formula, measured, theory, mean atomic volume [Å3/atom]
double perovskite Cs2NaYCl6, volume = 30.97 Å³/atom (diffraction), CHGNet 0.3.0+D3(BJ) (machine-learned potential), 30.8